molybdenum(III) chloride (MoCl₃) (#155) by r2SCAN+U+rVV10 => maximum local moment m_max 2.14 μB, saturation magnetic polarisation J_s 0.00 T, E(lowest non-FM order) − E(FM) -43 meV per magnetic atom
Cs₂Mn₂O₉Se₂ (#160) by r2SCAN+U => maximum local moment m_max 2.61 μB, saturation magnetic polarisation J_s 0.00 T, E(lowest non-FM order) − E(FM) -61 meV per magnetic atom
F₆K₃Ti (#14) by r2SCAN+U (remark: the magnetic order is undecided) => maximum local moment m_max 0.72 μB, saturation magnetic polarisation J_s 0.07 T, E(lowest non-FM order) − E(FM) 0.0 meV per magnetic atom
K2Ag2F5 (Pmn21) by DFT-r2SCAN (remark: the magnetic order is undecided) => maximum local moment m_max 0.08 μB, saturation magnetic polarisation J_s 0.02 T, absolute spin polarisation at the Fermi level 17 %, E(lowest non-FM order) − E(FM) 1 meV per magnetic atom
zinc-blende MnSe (F-43m) by DFT-HSE06 => maximum local moment m_max 4.40 μB, saturation magnetic polarisation J_s 0.00 T, E(lowest non-FM order) − E(FM) -83 meV per magnetic atom
Mn₃NRh antiperovskite by DFT-r2SCAN => maximum local moment m_max 3.17 μB, saturation magnetic polarisation J_s 0.00 T, absolute spin polarisation at the Fermi level 0.0 %, E(lowest non-FM order) − E(FM) -193 meV per magnetic atom
Y2CuTiO6 (P-6m2) by r2SCAN+U (remark: the magnetic order is undecided) => maximum local moment m_max 0.73 μB, saturation magnetic polarisation J_s 0.11 T, absolute spin polarisation at the Fermi level 34 %, E(lowest non-FM order) − E(FM) 0.0 meV per magnetic atom
MnScO3 (P21/c) by r2SCAN+U+rVV10 => maximum local moment m_max 3.33 μB, saturation magnetic polarisation J_s 0.90 T, E(lowest non-FM order) − E(FM) 4 meV per magnetic atom; vs measured: MnScO3 (hexagonal, P63cm): ordered moment 4 μB (for Mn, 4.2 K, approximate)
Al₃Fe₈V₅ (#221) by DFT-r2SCAN => maximum local moment m_max 1.35 μB, saturation magnetic polarisation J_s 0.00 T, absolute spin polarisation at the Fermi level 0.0 %
CuMn₃NaSe₄ (#8) by DFT-r2SCAN => maximum local moment m_max 4.18 μB, saturation magnetic polarisation J_s 0.00 T, E(lowest non-FM order) − E(FM) -199.6 meV per magnetic atom
TiBr3 (P-1) by DFT-PBE => maximum local moment m_max 0.82 μB, saturation magnetic polarisation J_s 0.09 T, absolute spin polarisation at the Fermi level 100 %, E(lowest non-FM order) − E(FM) 0.0 meV per magnetic atom
Co₄PdSc (#187) by DFT-r2SCAN => maximum local moment m_max 1.97 μB, saturation magnetic polarisation J_s 0.93 T, absolute spin polarisation at the Fermi level 69 %, E(lowest non-FM order) − E(FM) 65 meV per magnetic atom
Cr4Pt3Ge (P4/mmm) by DFT-PBE => maximum local moment m_max 2.77 μB, saturation magnetic polarisation J_s 0.00 T, absolute spin polarisation at the Fermi level 0.0 %, E(lowest non-FM order) − E(FM) -424 meV per magnetic atom
cubic InSc₃ by DFT-PBE => maximum local moment m_max 0.38 μB, saturation magnetic polarisation J_s 0.19 T, absolute spin polarisation at the Fermi level 53 %, E(lowest non-FM order) − E(FM) 10 meV per magnetic atom; vs measured: InSc3 (P63/mmc): ordered moment 0.051 μB (for Sc, magnetisation), saturation moment per atom 0.05 μB
AuB₂Fe₃ (#191) by DFT-r2SCAN => maximum local moment m_max 2.04 μB, saturation magnetic polarisation J_s 0.00 T, absolute spin polarisation at the Fermi level 0.0 %, E(lowest non-FM order) − E(FM) -6 meV per magnetic atom
Fe₃KO₅ (#155) by PBE+U => maximum local moment m_max 3.86 μB, saturation magnetic polarisation J_s 0.00 T, E(lowest non-FM order) − E(FM) -309 meV per magnetic atom